AgSbS16F6 (C2/c): calculated and measured properties

### Volume
| source | value | notes |
|---|---|---|
| r2SCAN+D3(BJ)-ATM | 21.62 Å³/atom | calculated |
| r2SCAN+rVV10 | 21.18 Å³/atom | calculated |
| LDA | 19.44 Å³/atom | calculated |
| r2SCAN+D3(BJ) | 21.4 Å³/atom | calculated |
| HSE06+D3(BJ) | 21.19 Å³/atom | calculated |
| PET-OMAD-S+D3(BJ) (machine-learned potential) | 19.79 Å³/atom | calculated |
| rVV10 | 21.57 Å³/atom | calculated |
| lab | 21.92 Å³/atom | diffraction |